DFT results

Crystal & Space group & System & Functional & Remark & Energy of formation [eV per atom] & measured \\
\hline
TiPtSe2Te2 & Pm & - & PET-MAD-S 1.6 (machine-learned potential) & doubtful: it includes the strain energy of another functional's geometry & -0.7 & - \\
Ni4Pt2GeSi5 & Pm, No. 6 & - & SevenNet-0 (machine-learned potential) & - & -0.5 & - \\
C49 ZrSi2 & - & - & DFT-LDA & doubtful: it includes the strain energy of another functional's geometry & -0.8 & formation enthalpy -159.4 kJ/mol (orthorhombic, 298 K) \\
CdHgPI & Pmm2, No. 25 & - & DFT (PBEsol) & - & -0.2 & - \\
TaSTe & F-43m & - & DFT (r2SCAN) & doubtful: it includes the strain energy of another functional's geometry & -0.8 & - \\
WMoC & R3m & - & PET-OMat-S (machine-learned potential) & - & -0.1 & - \\
SnPbSi4Ge6 & C222, No. 21 & - & DFT (PBE) & doubtful: it includes the strain energy of another functional's geometry & 0.1 & - \\
LaGe2TaO8 & I-4m2, No. 119 & - & DFT (PBEsol) & - & -2.4 & - \\
Ge2MnTe4 & R3m, No. 160 & - & rev-vdW-DF2 & - & -0.1 & - \\
HfSSe & P3m1, No. 156 & ultrathin sheet, 1L & DFT-LDA & - & -1.5 & - \\
ScGe2SbS5 & P3m1, No. 156 & - & DFT-LDA & doubtful: it includes the strain energy of another functional's geometry & -0.8 & - \\
W2MoSi6 (tungsten molybdenum silicide) & C222, No. 21 & - & SevenNet-l3i5 (machine-learned potential) & - & -0.4 & - \\
β-SrSi2 & I4_1/amd, No. 141 & - & DFT (PBEsol) & - & -0.4 & formation enthalpy -120.9 kJ/mol (298 K, Knudsen effusion mass spectrometry and weight loss) \\
Ti5CN4 & I4/m, No. 87 & - & DFT (PBEsol) & doubtful: it includes the strain energy of another functional's geometry & -1.8 & - \\
TiSiC2 & P6_3mc, No. 186 & - & optB88-vdW & doubtful: it includes the strain energy of another functional's geometry & -0.2 & - \\
ZnCl2 (zinc chloride) & Pna2_1, No. 33 & - & DFT-LDA & - & -1.3 & formation enthalpy -415.1 kJ/mol, or -1.434 eV per atom (at 298 K) \\
Au2CuSn intermetallic & P4mm, No. 99 & - & PET-OMAD-S (machine-learned potential) & - & 0.0 & - \\
Pb4HfZrSn2O12 & Amm2, No. 38 & - & DFT (PBE) & doubtful: it includes the strain energy of another functional's geometry & -1.9 & - \\
IrCoSi2 & P21 & - & MACE-MPA-0 (machine-learned potential) & - & -0.6 & - \\
KLaHf2O6 (potassium lanthanum hafnium oxide) & Imm2, No. 44 & - & DFT (r2SCAN) & doubtful: it includes the strain energy of another functional's geometry & -3.5 & - \\
Nb2SeS3Br4 & Cm, No. 8 & ultrathin sheet, 1L & optB88-vdW & doubtful: it includes the strain energy of another functional's geometry & -1.0 & - \\
Pb8SnSiGe2 & I4/mmm, No. 139 & - & SevenNet-l3i5 (machine-learned potential) & - & 0.2 & - \\
In2Te5 (indium telluride) & Cmc2_1, No. 36 & ultrathin sheet, 1L & r2SCAN+D4 & doubtful: it includes the strain energy of another functional's geometry & -0.2 & - \\
AlBP2 & Pmc2_1, No. 26 & - & SCAN & doubtful: it includes the strain energy of another functional's geometry & -0.4 & - \\
DyPtBi intermetallic & F-43m, No. 216 & - & SevenNet-l3i5 (machine-learned potential) & - & -1.0 & - \\
Ta3VNb2N6 (tantalum vanadium niobium nitride) & P31m, No. 157 & - & DFT (PBEsol) & - & -1.3 & - \\
MgSn2Br6 (magnesium tin bromide) & P-31m, No. 162 & - & DFT-LDA & - & -1.2 & - \\
Ta3Nb3CN2 & P3, No. 143 & - & LAK & doubtful: it includes the strain energy of another functional's geometry & -0.9 & - \\
α-GeSe & Pnma & - & SevenNet-0 (machine-learned potential) & doubtful: it includes the strain energy of another functional's geometry & -0.2 & formation enthalpy -50.3 kJ/mol, or -0.261 eV/atom (298.15 K, fluorine combustion calorimetry) \\
W2Mo2S5Se3 & Cm & sheet, 1 layer & PBE+D3(BJ) & - & -0.7 & - \\
CaCu5-type SrPt5 & - & - & r2SCAN+rVV10 & doubtful: it includes the strain energy of another functional's geometry & -0.6 & - \\
Sb2SeTe2 & R3m, No. 160 & - & PET-OMat-S+D3(BJ) (machine-learned potential) & - & -0.2 & - \\